Simulation summary

When CaY<sub>2</sub>Cu<sub>9</sub> (R-3m, rhombohedral) is calculated with r²SCAN, the ε<sub>1</sub> at 633 nm is -11 and the imaginary permittivity ε″ at 633 nm is 13.
We ran r²SCAN+rVV10 shifted to the HSE06 gap on C<sub>4</sub>H<sub>10</sub>Hg<sub>2</sub>O<sub>6</sub>P<sub>2</sub> (P2<sub>1</sub>/c, monoclinic) and found that its E<sub>onset</sub> (direct absorption, α = 1/μm) is 4.66 eV, its calculated absorption onset relative to the band gap is 0.15 eV, its E<sub>onset</sub> (direct absorption, α = 10/μm) is 4.67 eV, its direct absorption coefficient at 589 nm is 0.00 per μm and its ideal PCE at 0.5 μm absorber thickness (direct transitions only) is 0.0 %.
When RbCdAuS<sub>2</sub> (Pcca, orthorhombic) is calculated with r²SCAN+rVV10, the 44 component of the elastic stiffness tensor in Voigt notation is 8.4 GPa, the 55 component of the elastic stiffness tensor in Voigt notation is 8.9 GPa and the 66 component of the elastic stiffness tensor in Voigt notation is 18.0 GPa.
When Na3MnSiO4(CO3) (P21/m) is calculated with r²SCAN+U, the formation energy from the elements is -2.27 eV/atom.
We ran r²SCAN on ThAl<sub>2</sub> (Fd-3m, cubic) and found that its reflectance at 450 nm is 63 %, its reflectance at 550 nm is 68 %, its reflectance at 633 nm is 68 % and its reflectance at 650 nm is 68 %.
When La<sub>6</sub>ZnSe<sub>5</sub> (C2/m, monoclinic) is calculated with r²SCAN+rVV10, the reflection dip wavelength λ<sub>dip</sub> is 470 nm and the reflectance at the dip is 16 %.
We ran r²SCAN on VNiRh<sub>2</sub> (P4/mmm, tetragonal) and found that its unscreened free-carrier plasma energy ħω_p is 4.37 eV, its minimum principal-axis bare plasma energy ħω_p,min is 3.94 eV, its lowest-energy plasmon is 9.49 eV, its localized surface plasmon resonance quality factor −ε<sub>1</sub>/ε<sub>2</sub> at 633 nm is 0.24, its solar energy absorption of an opaque layer is 30 % and its daylight transmittance of a 10 nm film is 8 %.
We ran r²SCAN on orthorhombic FeSe<sub>2</sub> and found that its formation energy from the elements is -0.30 eV/atom. Experimentally, FeSe2 (Pnnm) has a formation enthalpy of -109 kJ/mol (give or take 0.052, at 298 K).
We ran r²SCAN on La<sub>3</sub>Pd<sub>8</sub>Au (R3m, rhombohedral) and found that its electron occupation of the 5d subshell per lanthanum atom is 2.1, its occupied La 5d band center relative to the Fermi level is -2.95 eV, its electron occupation of the 4f subshell per lanthanum atom is 0.2, its occupied La 4f band center relative to the Fermi level is -2.46 eV, its electron occupation of the 4d subshell per palladium atom is 9.3 and its occupied Pd 4d band center relative to the Fermi level is -2.92 eV.
We ran r²SCAN on NbRuPd (C2/m, monoclinic) and found that its V/N is 15.4 A^3/atom.
When the 237Np Mössbauer parameters of RbMgNpTe<sub>3</sub> (Cmcm, orthorhombic) is calculated with r²SCAN+rVV10, the Np isomer shift δ (vs. NpAl<sub>2</sub>) is 25 mm/s.
We ran r²SCAN on MgPd3B (P4/mbm) and found that its V/N is 14.2 A^3/atom.
When C<sub>6</sub>H<sub>8</sub>GdNO<sub>9</sub>S (P-1, triclinic) is calculated with r²SCAN+rVV10, the average spin moment per Gd atom including induced moments is 7 μB.
When Cu<sub>2</sub>AgZn<sub>8</sub> (C2/m, monoclinic) is calculated with r²SCAN (remark: metallic, and in good metals electrons carry most of the heat), the Pugh's ductility index (B/G) is 3.01, the compressional wave velocity is 4.36 km/s, the shear-wave speed c<sub>s</sub> is 2.09 km/s, the v<sub>m</sub> is 2.35 km/s, the T<sub>Debye</sub> is 293 K and the minimum lattice contribution to the thermal conductivity is 0.83 W m-1 K-1.
We ran r²SCAN on WMo<sub>2</sub> (C2/m, monoclinic) and found that its EFG tensor eigenvalue V<sub>zz</sub> for W is -1.86 ×10²¹ V/m² and its asymmetry parameter of the electric field gradient at W is 0.02.
We ran r²SCAN+rVV10 shifted to the HSE06 gap on CsRbCu<sub>2</sub>Se<sub>2</sub> (P2<sub>1</sub>/m, monoclinic) and found that its calculated absorption onset relative to the band gap is 0.01 eV, its E<sub>onset</sub> (direct absorption, α = 10/μm) is 2.79 eV, its direct absorption coefficient at 589 nm is 0.00 per μm and its ideal PCE at 0.5 μm absorber thickness (direct transitions only) is 10.1 %.
When Ti<sub>2</sub>TaNb<sub>2</sub>B<sub>6</sub> (Cmmm, orthorhombic) is calculated with r²SCAN, the 44 component of the elastic stiffness tensor in Voigt notation is 228 GPa, the 55 component of the elastic stiffness tensor in Voigt notation is 265 GPa and the 66 component of the elastic stiffness tensor in Voigt notation is 215 GPa.
When CsSnPS<sub>4</sub> (Pnma, orthorhombic) is calculated with r²SCAN+rVV10, the hole effective mass along [001] is 0.49 m₀ and the hole eff. mass (b direction) is 2.1 m₀.
When IrSbXeF12 (Cc) is calculated with r²SCAN+rVV10, the average spin moment per Ir atom including induced moments is 2 μB.
When NiMn<sub>2</sub>Fe<sub>3</sub>(PO<sub>4</sub>)<sub>6</sub> (P1, triclinic) is calculated with r²SCAN+U, the m<sub>e</sub>* is 2.70 m₀.
We ran r²SCAN on HfTi<sub>2</sub>NbC<sub>4</sub> (P2/m, monoclinic) and found that its Fermi-level density of states g(E<sub>F</sub>) in the presence of SOC is 0.21 per eV per atom and its E<sub>coh</sub> (SOC) is 7.44 eV/atom.
When K3Na3MnBr8 (R-3m) is calculated with r²SCAN+U+rVV10, the size of the Na NMR quadrupolar coupling C<sub>Q</sub> is 0.671 MHz, the Na NQR frequency ν<sub>NQR</sub> (highest line) is 0.341 MHz, the EFG tensor eigenvalue V<sub>zz</sub> for Mn is 0.41 ×10²¹ V/m², the asymmetry parameter of the electric field gradient at Mn is 0.00, the size of the Mn NMR quadrupolar coupling C<sub>Q</sub> is 3.27 MHz and the Mn NQR frequency ν<sub>NQR</sub> (highest line) is 0.982 MHz.
We ran r²SCAN on Ca<sub>5</sub>Ta<sub>4</sub>O<sub>15</sub> (P-3c1, trigonal) and found that its shear modulus is 84.5 GPa, its E is 215 GPa, its Poisson's ratio (μ) is 0.27, its D<sub>calc</sub> is 6.49 g/cm^3, its bulk modulus is 153 GPa and its A^U is 0.17.
We ran HSE06 on C<sub>14</sub>H<sub>17</sub>N<sub>3</sub>S (P-1, triclinic) and found that its calculated direct band gap is 2.42 eV and its calculated fundamental gap including spin–orbit effects is 2.42 eV.